DFT results

At the PBE level, BaIr2B2 [I4/mmm] shows a volume of 17.9 Å³/atom.
According to HSE06, K2NiF4-type Ca2SiO4 [I4/mmm] has a volume of 10.6 Å³/atom. Measurements on Ca2SiO4 (P21/c) find a volume of 12.32 Å³/atom (diffraction).
According to r2SCAN+U, SrMn3O4 [Pm-3n] has a volume of 13.1 Å³/atom.
According to r2SCAN, BeNaBO3 [P-1] has a volume of 9.7 Å³/atom.
According to r2SCAN, NaNi12B6 [R-3m] has a volume of 9.9 Å³/atom.
According to r2SCAN, NiZr3Si3 [C2/m] has a volume of 16.5 Å³/atom.
At the r2SCAN+rVV10 level, MnAsO4·H2O [C2/c] shows a volume of 10.4 Å³/atom. As measured, it has a volume of 9.94 Å³/atom (4 K, diffraction).
At the HSEsol level, BeB2S4 [I-42m] shows a volume of 13.6 Å³/atom.
At the r2SCAN+rVV10 level, TaSe3 [P21/m] shows a volume of 21.8 Å³/atom.
At the r2SCAN level, Ba3Nb2Tc2O12 [P4/mmm] shows a volume of 13.6 Å³/atom.
At the r2SCAN+D4 level, GeP [R3m] shows a volume of 20.3 Å³/atom. Experimentally, GeP (C2/m) has a volume of 20.75 Å³/atom (90 K, diffraction).
According to r2SCAN, CuNiTe2O6 [P21/m] has a volume of 11.9 Å³/atom.
According to r2SCAN+rVV10, KYO2 [R-3m] has a volume of 15.8 Å³/atom.
According to r2SCAN, W2VTaB6 [I41md] has a volume of 9.2 Å³/atom.
At the PBE level, MoAs2 [C2/m] shows a volume of 17.2 Å³/atom. When MoAs2 (C2) is measured, the volume is 16.77 Å³/atom (diffraction).
At the HSE06+D3 level, CdPbBr4 [R-3m] shows a volume of 30.8 Å³/atom.
According to r2SCAN+U, V2NbFeO8 [P2] has a volume of 10.3 Å³/atom.
At the PBE level, Li3PS4 [Pmn21] shows a volume of 20.0 Å³/atom.
According to PBE, Al4O5F2 [Amm2] has a volume of 10.6 Å³/atom.
At the r2SCAN level, GaZr [I41/amd] shows a volume of 19.2 Å³/atom. Experiment gives it a volume of 19.20 Å³/atom (diffraction).
At the r2SCAN+D4 level, (PH2Cl)(PCl3)(POCl3)·H2O [P1] shows a volume of 22.6 Å³/atom.
According to r2SCAN, Ni2CuTeO6 [C2/m] has a volume of 11.4 Å³/atom.
At the r2SCAN level, In2Rh2LuCa [P21/m] shows a volume of 21.0 Å³/atom.
At the r2SCAN+rVV10 level, AuHg3As2Cl [R-3m] shows a volume of 25.7 Å³/atom.
At the PBE level, ZrCrScO5 [Cmc21] shows a volume of 13.0 Å³/atom.
According to vdW-DF3-opt2, HgSiTe3 [C2/m] has a volume of 32.6 Å³/atom.
According to PBE, AlNi2Si [P21] has a volume of 11.8 Å³/atom.
According to r2SCAN+rVV10, La2CuRhO6 [R-3] has a volume of 12.0 Å³/atom.
According to r2SCAN, ScSr2O3Cl [P4/nmm] has a volume of 16.8 Å³/atom.
At the r2SCAN+rVV10 level, Al2Mg2SbN5 [P21] shows a volume of 12.0 Å³/atom.
According to r2SCAN, PtLaAs [P-6m2] has a volume of 22.6 Å³/atom.
At the r2SCAN+U level, guyanaite (CrO2H) [Pmn21] shows a volume of 7.8 Å³/atom. Measurements on CrO2H (Pmn21) find a volume of 7.70 Å³/atom (diffraction).